Computed values

Crystal	Symmetry	Case	Method	Remark	Calculated band gap [eV]	lab value
Sc₁₆MnAl₄₇	I4/mmm	-	PBEsol	-	0.0	-
Cu2ZnSiTeSe3	Cm	-	HSE06+D3	-	1.5	-
AgCuCdSnSe₄	I-4	-	HSE06	-	0.8	-
Mg₁₅HgGa₈P₈N₃₂	P1	-	r2SCANh	-	3.6	-
Ag₂HgSnSe₃S	Cm	-	HSE06	-	0.6	-
NbSe₂Br₂	P-1	-	HSE06	-	1.9	-
Ba₂BiInS₅	Cmc2₁	-	an optimally tuned hybrid with spin-orbit coupling	-	2.4	band gap 1.55 eV (UV-vis-NIR optical absorption)
beryllium oxide	P4₂/mnm	-	r²SCAN	-	8.1	BeO (wurtzite, P63mc): band gap 10.59 eV
TlAsO₃	R-3	-	G0W0 with spin-orbit coupling	-	4.3	-
gallium nitride	-	-	DD-r2SCANH with spin-orbit coupling	-	3.7	band gap 3.4 eV (hexagonal)
wurtzite-derived Mg₂SbN₃	-	-	HSE06	-	2.7	-
SbAsSe₃	Pnma	start: r²SCAN	GW (G₀W₀@r2SCAN)	-	1.0	-
Mg2Ga2Se5	P-3m1	-	HSE06+D3	-	1.5	-
langasite-type La₃Ga₅ZrO₁₄	-	-	DD-RSH-CAM with spin-orbit coupling	-	7.0	-
CdZnSe₂	P-4m2	-	G0W0 with spin-orbit coupling	-	2.0	CdZnSe2 (alloy, F-43m): band gap 2.1 eV (experimental value quoted from Adachi's 2009 compilation)
Ca₂SnN₂	P4₂/mbc	-	r²SCAN	-	0.0	-
Ca₅Ge₂N₆	C2/c	-	HSE06	-	3.2	-
Zn2Ta2O7	C2/m	-	r2SCANh	-	4.9	-
thortveitite-type magnesium pyroarsenate	-	-	HSE06	-	5.5	-
AsTeSe	C2/m	-	r2SCAN+rVV10	-	0.3	-
Hf₅Ge₄	Pnma	-	r²SCAN	-	0.0	-
C₄H₆O₅N₆	P2₁	-	r2SCAN+rVV10	-	2.4	-
In₅As₃S₃	Pmm2	-	r²SCAN	-	0.7	-
SrZn₂Sb₂	P-3m1	-	HSE06 with spin-orbit coupling	-	0.1	band gap 0.27 eV (polycrystal, thermal gap from the Seebeck maximum)
zinc tantalate	P4₂/mnm	-	HSE06	-	4.5	ZnTa2O6 (Pbcn): band gap 4.36 eV
SrCuScTe₃	Cmcm	-	r2SCAN+rVV10	-	0.5	-
Ca₂In₂S₅	P-3m1	-	HSE06	-	1.7	-
CaCrO₄·H₂O	Pbca	-	PBE0	-	5.3	-
HgZn₃Te₄	P-43m	-	HSE06 with spin-orbit coupling	-	1.3	-
Bi8Al16PoSe31	P1	-	HSEsol	-	2.8	-
Dy₃GaO₆	Cmc2₁	-	HSE06	4f levels left out	5.3	-
Li₂Sn₂S₃	C2/c	-	G0W0 with spin-orbit coupling	-	1.1	-